We ran PBE on a sheet of cadmium fluoride and found that its computed energy band gap is 3.83 eV.
When orthorhombic ordered AlP0.25As0.75 [Pmm2, #25] is calculated with PBEsol, the atomic volume is 22.3 Å^3/atom.
We ran LDA on trigonal Co-Cu compound Co3Cu2 [P-3m1, #164] and found that its density of states N(E) averaged over approximately E_F ± 0.2 eV is 0.692 states/eV per atom, its spin polarization near the Fermi level is -49.88 % and its maximum local spin moment is 1.624 μB.
When trigonal Hf4Al2CN [P-3m1, #164] is calculated with PET-OMat-S (machine-learned potential), the C44 is 99.62 GPa.
We ran HSE06 on trigonal YMoSe3 (yttrium molybdenum selenide) [P3m1, #156] (+3.6% biaxial strain in the (0001) plane) and found that its magnetization M is 0.42 μB per atom.
When C40 tungsten disilicide (+0.8% biaxial strain in the (0001) plane) is calculated with PBE (remark: without LO-TO splitting), the top zone-centre optical mode is 409 cm^-1. As measured, WSi2 (I4/mmm) has a highest zone-centre phonon of 450 cm⁻¹ (film, Raman scattering).
When tetragonal Li2TaSe2 (lithium tantalum selenide) [P-4m2, #115] is calculated with SevenNet-0 (machine-learned potential), the lowest optical-branch frequency at the BZ center (negative for an imaginary mode) is 60.59 cm^-1.
We ran r2SCAN on monoclinic ZnCd2WN4 (zinc cadmium tungsten nitride) [Pc, #7] (-0.75% biaxial strain in the (001) plane) and found that its effective mass of electrons is 0.77 m_e.
We ran PBE0 on trigonal In6P3As2Sb [P3m1, #156] and found that its computed energy band gap is 0.63 eV.
We ran CHGNet 0.3.0 (machine-learned potential) on dhcp Al [P63/mmc] (+3% biaxial strain in the (0001) plane) (remark: without LO-TO splitting) and found that its top zone-centre optical mode is 187 cm^-1.
When a sheet of AsSbSeTe2 is calculated with WC (remark: doubtful), the valence band maximum below the vacuum level is 4.93 eV.
We ran PET-OMat-S (machine-learned potential) on orthorhombic Co-Fe-Al compound Co2FeAl [Cmcm, #63] and found that its compression modulus is 182 GPa.